Calculated properties

* tetragonal PbSiS₄ (space group I4̄), external pressure of 1.5 GPa: PET-OMAD-S (machine-learned potential) V/N 23.3 Å³ per atom
* monoclinic ZrSn₂SiGe₄ (space group Pm): PET-OMat-S (machine-learned potential) (remark: without LO-TO splitting) maximum zone-center phonon frequency (no LO-TO splitting) 339 cm-1
* tetragonal TaAg₂KS₄ (space group I4̄2m): DFT (LDA) average electron effective mass 0.55 m_0
* trigonal Ga₃P₂As (space group P3m1), external pressure of 4 GPa: HSE06@PBE theoretical energy gap 1.92 eV
* rocksalt lithium chloride, +1.5% isotropic strain within the (110) plane: DFT-PBEsol average electron effective mass 0.46 m_0
* rhombohedral FeLaS₃ (space group R3m): DFT-PBE V/N 20.2 Å³ per atom
* tetragonal IrAl₂ (space group P4/mmm): DFT-PBE DOS near EF (about ±0.4 eV) 0.329 states/eV per atom, unscreened plasma energy averaged over polarisation directions 6.610 eV, bare in-plane plasma frequency ωp,ab 7.134 eV, free-carrier plasma energy in the c direction 5.411 eV, (ρλ)_avg over directions 11.84 10⁻¹⁶ Ω m², basal-plane ρλ 10.49 10⁻¹⁶ Ω m²
* tetragonal ZrCoP₂ (space group P4/nmm), +1% strain applied along the [001] axis: MACE-MPA-0 (machine-learned potential) strain energy 0.622 meV/atom, uniaxial stress (tension positive) 1.446 GPa
* rhombohedral HfMg₂GeO₆ (space group R3), +2.25% isotropic strain within the (0001) plane: DFT-PBE V/N 11.2 Å³ per atom
* cubic ruthenium (space group Fm3̄m): DFT-PBEsol bulk modulus B0 342 GPa [experimental value: Ru (P63/mmc): bulk modulus 321 GPa]
* monoclinic SnTi₂Ba₃O₉ (space group Cm), same cell size and shape as Pb₃Ti₂SnO₉: DFT-PBE (remark: doubtful) average electron effective mass 1.88 m_0
* tetragonal GeInSbSe₄ (space group I4̄m2): PET-OMat-S (machine-learned potential) heat of formation -0.23 eV per atom
* InGa2Al2As5 (space group Cm): DFT-PBE average electron effective mass 0.04 m_0
* PdReTe4 (space group P-3m1), at 1.5 GPa: rev-vdW-DF2 DOS near EF (about ±0.2 eV) 0.894 states/eV per atom
* HfWN2 (space group P-6): PET-MAD-S 1.6 (machine-learned potential) lowest zone-center optical phonon frequency (negative if imaginary) 143.3 cm-1
* HgZnS2 (space group Cm), +0.8% biaxial strain in the (001) plane: DFT-PBE hole effective mass (harmonic mean over directions) 0.173 m_0, strain energy 0.697 meV/atom, mean in-plane normal stress in the tension-positive convention 0.614 GPa
* tetragonal Si₃Ge (space group P4̄m2): DFT-PBEsol (remark: without LO-TO splitting) maximum zone-center phonon frequency (no LO-TO splitting) 486 cm-1 [experimental value: Si0.75Ge0.25 (diamond-type random alloy, Fd-3m): highest zone-centre phonon 502 cm⁻¹ (film, 300 K, Raman scattering)]
* monoclinic Hf₄Si₃Ge (space group P2/m): DFT-PBEsol average of the 12 shortest interatomic distances from the Hf site 2.930 Å
* rhombohedral mercury(II) oxide (space group R3m): DFT-PBE V/N 18.7 Å³ per atom [experimental value: HgO (Imm2): volume 16.13 Å³/atom (diffraction)]
* tetragonal Sn₂CGe (space group P4̄m2), external pressure of 3 GPa: DFT-r2SCAN a-axis lattice constant 3.885 Å, length of lattice vector c 5.599 Å, theoretical density 6.328 g/cm3, mean nearest-neighbour (NN) spacing 2.334 Å, minimum first-shell distance around Ge 2.537 Å, maximum distance from Ge to its first-shell neighbors 2.537 Å
* GaAlB2N4 (space group Cm): DFT-PBEsol hole effective mass (harmonic mean over directions) 0.690 m_0, polycrystalline shear modulus in the Voigt-Reuss-Hill approximation 164.5 GPa, aggregate Young's modulus Y (VRH) 407.6 GPa, Poisson's ratio (Voigt–Reuss–Hill average) 0.239, Vickers hardness (empirical model) 24.84 GPa
* tetragonal Al₂RhIr (space group P4/mmm), +2% isotropic strain within the (001) plane: DFT-r2SCAN (remark: without LO-TO splitting) maximum zone-center phonon frequency (no LO-TO splitting) 417 cm-1
* Y3TaO7 (space group C2221): DFT-PBEsol average electron effective mass 1.11 m_0
* monoclinic cadmium metasilicate (space group C2/m), -1.5% isotropic strain within the (100) plane: HSE06@PBE theoretical minimum direct band gap 3.812 eV [experimental value: unstrained CdSiO3 (P21/c): band gap 5.1 eV (powder, 10 K, synchrotron UV-VUV luminescence excitation edge)]
* tetragonal VTiO₄ (space group I4̄m2), initially I4̄m2: r²SCAN+D3(BJ)-ATM DOS near EF (about ±0.2 eV) 0.549 states/eV per atom, spin polarization P close to the Fermi level 99.99 %, largest local spin magnetic moment μ_spin 0.860 Bohr magnetons
* orthorhombic PtSr₂O₂S₂ (space group Imm2): DFT-PBE V/N 19.2 Å³ per atom
* monoclinic In₂Ag₂SeTe₃ (space group C2), +2.4% isotropic strain within the (001) plane: DFT-PBE (remark: doubtful: the gap is so narrow that the bands may be crossed or inverted) theoretical minimum direct band gap 0.018 eV
* trigonal Mg₂Cd₄S₃Se₃ (space group P3m1): PET-OMat-S (machine-learned potential) polycrystalline shear modulus in the Voigt-Reuss-Hill approximation 16.27 GPa, aggregate Young's modulus Y (VRH) 43.92 GPa, elastic modulus C11 71.42 GPa, elastic modulus C12 40.44 GPa, elastic modulus C13 34.52 GPa, elastic modulus C33 77.44 GPa
* orthorhombic In₂B₂P₃Sb (space group Cmm2): DFT-PBE DOS near EF (about ±0.2 eV) 0.318 states/eV per atom
* rhombohedral SnGe₅N₈ (space group R3̄m): DFT-PBE average electron effective mass 0.15 m_0
* GeBiSbS4 (space group I-4m2): DFT (LDA) heat of formation -0.24 eV per atom
* cubic ZnFe₃C (space group Pm3̄m), -0.8% isotropic strain within the (001) plane: CHGNet 0.3.0 (machine-learned potential) strain energy 1.205 meV/atom, mean in-plane normal stress in the tension-positive convention -2.419 GPa